First-principles data

DFT (PBE) predicts that Cu2Nb (space group No. 181) (at 3 GPa) has a cell volume per atom of 14.1 Å³/atom.
r2SCAN meta-GGA gives Bi2In3Ag3 (space group No. 6) (at 3 GPa) a maximum first-shell bond length around silver of 3.371 Å and a change in cell volume of -5.728 %.
DFT (PBE) gives AlB2 (space group No. 191) a cell volume per atom of 8.6 Å³/atom.
PET-MAD-S 1.6 (machine-learned potential) predicts that ordered GaP0.5Sb0.5 (space group No. 160) has an E_form of -0.29 eV atom⁻¹.
DFT (PBE) predicts that LiMoN2 (space group R3m) (+2% biaxial strain in the (10-10) plane) has a cell volume per atom of 10.0 Å³/atom.
PBE+D3(BJ) predicts that GaBNAs (space group No. 187) (uniaxially strained by +1% along [11-20]) has an average Poisson strain of -0.254 %.
As measured, BaGeP2O8 (C2/m) has a volume of 12.95 Å³/atom (293 K, diffraction). DFT (PBEsol) gives yavapaiite-type BaGeP2O8 (space group C2/m) a cell volume per atom of 13.1 Å³/atom.
PET-OMAD-S (machine-learned potential) gives vacancy-ordered double perovskite PdCs2Cl6 (keeping the Cs2PdBr6 lattice) a lowest q = 0 optical phonon frequency ν_opt (minus sign if imaginary) of 36.17 cm^-1.
B3LYP predicts that ordered Al0.75In0.25P (space group No. 215) has a calculated band-gap energy of 3.05 eV.
DFT-LDA gives Mo5W (space group No. 123) a cell volume per atom of 15.2 Å³/atom.
DFT (PBE) gives Bi3Ni2 (space group No. 164) a mass density of 10.65 g/cc, an average distance from each atom to its closest neighbor of 2.737 Å, a unit-cell parameter a of 4.414 Å, a c-axis lattice parameter of 6.879 Å and a first-shell ⟨d⟩ at the Bi site of 3.163 Å.
GFN1-xTB (tight binding) predicts that Ge3C (space group No. 156) (remark: without LO-TO splitting) has an ω_max(Γ) of 580 cm^-1.